| crystal | space group | case | theory | remark | result | measured |
|---|---|---|---|---|---|---|
| Ru2RhNiAl4 | P4mm, tetragonal | - | DFT-PBEsol | - | shear modulus (Hill average) 110.9 GPa; Young's modulus (Hill average) 281.6 GPa; elastic constant C11 320.0 GPa; elastic constant C12 149.9 GPa; elastic constant C13 135.3 GPa; elastic constant C33 350.2 GPa | - |
| BaCdTiSe4 | P21/m, monoclinic | same cell size and shape as BaSrTiSe4 | DFT-PBEsol | doubtful: a control may not isolate what it is meant to, or may not be quite as described | mean electron mass 0.88 electron masses | - |
| TaNbN | Cm, monoclinic | (001) biaxial strain, ε = -0.75% | PET-OMAD-S (machine-learned potential) | - | volume 13.1 Å³ per atom | - |
| Hf3PtS4Te4 | P2/m, monoclinic | - | rev-vdW-DF2 | - | density of states within about 0.4 eV of the Fermi level 0.336 states/eV per atom | - |
| WS2 | R-3m, rhombohedral | - | optB88-vdW | doubtful: it includes the strain energy of another functional's geometry | energy of formation -0.70 eV per atom | WS2 (hexagonal, P63/mmc): formation enthalpy = -259.4 kJ/mol (298 K) |
| Pd5Ni7 | Cmmm, orthorhombic | - | hybrid DFT (HSE06) | doubtful: the cell isn't fully relaxed | computed band gap 0.00 eV | - |
| InBi | P4/nmm, tetragonal | (100) biaxial strain, ε = +3% | DFT (r2SCAN) | - | volume 32.5 Å³ per atom | unstrained InBi (P4/nmm): volume = 29.88 Å³/atom (diffraction) |
| Ag5PdAl9 | R3 | +2.4% biaxial strain in the (10-10) plane | DFT (r2SCAN) | - | lattice constant c 16.28 Å; density 5.546 g/cm³; mean distance to the nearest neighbour 2.591 Å; shortest distance from Ag to its first shell of neighbours 2.591 Å; longest distance from Ag to its first shell of neighbours 3.268 Å; strain normal to the (10-10) plane -2.135 % | - |
| Cd4HgSTe4 | Cm, monoclinic | - | SOGGA11 | - | mean electron mass 0.15 electron masses | - |
| ZnAl4As4Se | R3m, rhombohedral | - | DFT-PBEsol | - | bulk modulus 70 GPa | - |
| Ag5Si2 | P-1, triclinic | - | DFT-PBEsol | - | volume 16.1 Å³ per atom | - |
| Ba2ZrSnO6 | P4/mmm | - | HISS | - | mean electron mass 0.40 electron masses | - |
| NaScAs2O7 | C2, monoclinic | (001) biaxial strain, ε = +1% | DFT (r2SCAN) | - | energy relative to the unstrained cell 0.898 meV/atom; mean in-plane stress, positive in tension 1.278 GPa | - |
| Zr2IrPt3Si4 | P-4m2 | - | PET-OMat-S (machine-learned potential) | - | bulk modulus 188 GPa | - |
| As4SiS8 | F-43m, cubic | under 4.5 GPa | DFT-PBEsol | - | mean electron mass 0.31 electron masses | - |
| Na2MgSnS4 | I-42m | - | TASK | doubtful | hole mass (harmonic mean over directions) 0.845 m_e | - |
| CBr3F3Ge | C2/m, monoclinic | same cell size and shape as CCl3F3Ge | r²SCAN+D3(BJ) | - | mean electron mass 1.41 electron masses | - |
| BaAl2ZrO6 | P4/mmm | - | MACE-MPA-0 (machine-learned potential) | - | elastic constant C44 125.8 GPa; Poisson's ratio (Hill average) 0.241; longitudinal speed of sound in a polycrystal 7.459 km/s; transverse speed of sound in a polycrystal 4.356 km/s; elastic Debye temperature 649.1 K | - |
| LiNbIrAl | P42/mmc, tetragonal | - | DFT (LDA) | doubtful: it includes the strain energy of another functional's geometry | energy relative to the F-43m order 164.2 meV/atom | - |
| Y3CuSe6 | P-1, triclinic | +3% [001] uniaxial strain, lateral dimensions fixed | HISS | doubtful | computed smallest direct gap 0.642 eV | - |
| Au2AlGaO4 | R-3m, rhombohedral | - | hybrid DFT (HSE06) | - | volume 11.6 Å³ per atom | - |
| WHfS2Se2 | P3m1 | - | r²SCAN+rVV10 | - | volume 21.7 Å³ per atom | - |
| Fe5Ge2 | Ibam, orthorhombic | (001) biaxial strain, ε = -1% | DFT (r2SCAN) | doubtful: it relaxed to a cell whose proportions differ from the given one's by over 8% | density of states within about 0.4 eV of the Fermi level 0.591 states/eV per atom; spin polarisation near the Fermi level -39.99 %; largest spin moment on one atom 2.809 μB; energy relative to the unstrained cell 2.338 meV/atom; mean in-plane stress, positive in tension -2.628 GPa | - |
| LaAu5 | F-43m, cubic | - | hybrid DFT (HSE06) | without LO-TO splitting | top optical phonon 204 cm⁻¹ | - |